EuPt4In (F-43m) was studied in DFT-PBEsol, where its density of states within about 0.4 eV of the Fermi energy equals 1.531 states/eV per atom, its electron spin polarization in an energy window around EF equals 74.48 % and its highest spin moment of any atom equals 6.609 μB.

A neutral palladium monovacancy (next to 6 Ni and 6 Pd) in Pd3Ni2 (No. 15) (30 atoms/cell) was studied in DFT (r2SCAN), where its density of states within about 0.4 eV of the Fermi energy equals 0.928 states/eV per atom, its electron spin polarization in an energy window around EF equals -65.83 %, its M_tot per cell equals 16.27 μB and its highest spin moment of any atom equals 1.097 μB.

Measurements on Co4N (Pm-3m) find an ordered moment of 1.48 μB (film, for Co, 300 K, XMCD). antiperovskite Co4N was studied in optB86b-vdW, where its density of states within about 0.4 eV of the Fermi energy equals 1.264 states/eV per atom, its electron spin polarization in an energy window around EF equals -70.70 % and its highest spin moment of any atom equals 1.892 μB.

A neutral Pb vacancy in Y5NiPb3 (P63/mcm) (36-atom cell) was studied in DFT-PBEsol, where its density of states within about 0.4 eV of the Fermi energy equals 0.820 states/eV per atom.

A neutral aluminum monovacancy (6-fold site) in In6Al7 (No. 166) (26 atoms/cell) was studied in r2SCAN+SOC, where its density of states within about 0.4 eV of the Fermi energy equals 0.391 states/eV per atom.

Within HSE12s, Sc3ZnAl3Ge2 (No. 157) is found to have a density of states within about 0.4 eV of the Fermi energy of 0.363 states/eV per atom.

Within DFT (r2SCAN), the neutral cobalt self-interstitial in Co2Al2Ge (No. 164) (30 atoms/cell) is found to have a density of states within about 0.4 eV of the Fermi energy of 0.487 states/eV per atom.

β-Mn-type Mo3Al2C was studied in OFR2, where its density of states within about 0.4 eV of the Fermi energy equals 0.669 states/eV per atom.

Ag2Zn3Al2 (No. 12) was studied in r2SCAN+D4+SOC, where its density of states within about 0.4 eV of the Fermi energy equals 0.306 states/eV per atom.

Within vdW-DF, lithium on the zinc site in La3Zn2Ga (No. 123) (sublattice concentration 1/8) is found to have a density of states within about 0.4 eV of the Fermi energy of 0.921 states/eV per atom.

La2Ir4AlSn3 (P-4m2) was studied in hybrid DFT (HSE06), where its density of states within about 0.4 eV of the Fermi energy equals 0.500 states/eV per atom.

Within hybrid DFT (HSE06), La substituting for Sr in SrPdAg4 (F-43m) (1 in 4) (remark: doubtful: the average over energy may be far from the value at the Fermi level itself, and can even change the other way) is found to have a density of states within about 0.4 eV of the Fermi energy of 0.283 states/eV per atom.

Nb4W2Si3Ge (No. 38) was studied in revTPSS, where its density of states within about 0.4 eV of the Fermi energy equals 0.595 states/eV per atom.

Bismuth on the ruthenium site in pyrite-type RuO2 (doped with 12.5% bismuth) was studied in HISS, where its density of states within about 0.4 eV of the Fermi energy equals 0.183 states/eV per atom.

Within BEEF-vdW, bismuth on the antimony site in Cu5Sb (No. 12) (sublattice concentration 1/6) is found to have a density of states within about 0.4 eV of the Fermi energy of 0.275 states/eV per atom.

Neutral antisite zinc on the scandium sublattice in Mg4ScZn5 (No. 123) (40 atoms/cell) was studied in HISS, where its density of states within about 0.4 eV of the Fermi energy equals 0.289 states/eV per atom.

Within DFT-PBEsol, a neutral Sn vacancy in CrRh2Sn (I4/mmm) (32-atom cell) (remark: doubtful: the average over energy may be far from the value at the Fermi level itself, and can even change the other way) is found to have a density of states within about 0.4 eV of the Fermi energy of 0.777 states/eV per atom.

Ag2Te2O7 (Imma) was studied in DFT (r2SCAN), where its density of states within about 0.4 eV of the Fermi energy equals 0.305 states/eV per atom.

Within hybrid DFT (HSE06), Na substituting for Sr in Ba3Sr2In4 (P-3m1) (1 in 8) is found to have a density of states within about 0.4 eV of the Fermi energy of 0.640 states/eV per atom.

Within GFN1-xTB (tight binding), chlorine on the selenium site (site 1 of 2) in 3R-NbSe2 (sublattice concentration 1/32) (remark: doubtful: it relaxed to a cell whose proportions differ from the given one's by over 8%) is found to have a density of states within about 0.4 eV of the Fermi energy of 1.029 states/eV per atom.

Within DFT-PBEsol, cadmium on the nickel site in D019 Ni3Sn (sublattice concentration 1/18) is found to have a density of states within about 0.4 eV of the Fermi energy of 0.746 states/eV per atom.

Ti3NbAl2N2 (No. 156) was studied in hybrid DFT (HSE06), where its density of states within about 0.4 eV of the Fermi energy equals 0.341 states/eV per atom.

ZrTi3Co4Ge4 (No. 8) was studied in r2SCAN+rVV10, where its density of states within about 0.4 eV of the Fermi energy equals 0.775 states/eV per atom and its formation energy referenced to the P63mc phases of TiCoGe and ZrCoGe equals 9.926 meV/atom.

Zinc on the aluminum site (site 1 of 2) in Ti3TaAl4 (No. 12) (sublattice concentration 1/16) was studied in optB88-vdW, where its density of states within about 0.4 eV of the Fermi energy equals 0.762 states/eV per atom.

WIr8 (I4/mmm) was studied in DFT-PBEsol, where its density of states within about 0.4 eV of the Fermi energy equals 0.794 states/eV per atom.

Within rev-vdW-DF2, the neutral tungsten self-interstitial in NbW3S6Se2 (No. 187) (36 atoms/cell) is found to have a density of states within about 0.4 eV of the Fermi energy of 0.218 states/eV per atom.

Y2Pd2In (P4/mbm) was studied in DFT (r2SCAN), where its density of states within about 0.4 eV of the Fermi energy equals 0.543 states/eV per atom.

Within DFT (r2SCAN), a neutral tantalum monovacancy in Ca3ZrTa3N8 (No. 166) (30 atoms/cell) is found to have a density of states within about 0.4 eV of the Fermi energy of 0.304 states/eV per atom.

TaNbCo3Al3 (P4mm) was studied in SOGGA, where its density of states within about 0.4 eV of the Fermi energy equals 0.901 states/eV per atom, its electron spin polarization in an energy window around EF equals 0.91 % and its highest spin moment of any atom equals 0.388 μB.

Within DFT (LDA), HfVS4 (No. 164) is found to have a density of states within about 0.4 eV of the Fermi energy of 0.445 states/eV per atom, an electron spin polarization in an energy window around EF of 65.63 % and a highest spin moment of any atom of 1.151 μB.

HfTiFe2Ir2Ga2 (No. 115) was studied in AM05, where its density of states within about 0.4 eV of the Fermi energy equals 0.360 states/eV per atom.

Ba substituting for Y in YB6 (Pm-3m) (1 in 4) was studied in r2SCAN+rVV10, where its density of states within about 0.4 eV of the Fermi energy equals 0.111 states/eV per atom.